Simulation summary

Calculations on TiAgAl (P63/mmc) with r2SCAN yield a volume of 16.5 Å^3/atom. Calculations on PdBiSe (No. 198) with r2SCAN yield a volume of 22.9 Å^3/atom. Calculations on Pt₅SSe₄Te₅ (No. 156) with r2SCAN+rVV10 yield a volume of 22.4 Å^3/atom. With MACE-MPA-0 (machine-learned potential), we obtain for hcp aluminum a volume of 16.5 Å^3/atom. In experiments on Al (Fm-3m), the volume is 16.41 Å³/atom (diffraction). With PET-OMat-S (machine-learned potential), we obtain for rock-salt zinc(II) oxide (+0.75% uniaxial strain parallel to [001]) a volume of 10.2 Å^3/atom. As measured, unstrained ZnO (P63mc) has a volume of 11.80 Å³/atom (diffraction). With rVV10, we obtain for La2Sb2Te3 (R-3m) a volume of 34.7 Å^3/atom. Calculations on ordered GeTe₀.₅S₁.₅ (No. 5) (+1% uniaxial strain parallel to [010]) with r2SCAN yield a volume of 27.6 Å^3/atom. With MACE-MPA-0+D3(BJ) (machine-learned potential), we obtain for YBO₂Se (No. 36) (+2.4% uniaxial strain parallel to [010]) a volume of 19.4 Å^3/atom.